DFT results

Crystal & Space group & Case & experimental value & Functional & Remark & Result \\
\hline
BiSb$_{3}$S$_{3}$Te$_{3}$ & No. 8 & neutral tellurium vacancy (next to 3 Sb), 30 atoms per supercell, pure elements as reference & - & r²SCAN+rVV10 & doubtful: it includes the strain energy of another functional's geometry & formation enthalpy 1.3 eV \\
LiC$_{6}$ & No. 191 & - & a = 4.32, c = 3.7 Å (in situ neutron powder diffraction) & PBEsol & - & unit-cell edge length a 4.310 Å; c 3.653 Å; density ρ 2.233 g/cc; average nearest-neighbor distance 1.561 Å; closest atom–atom distance 1.434 Å \\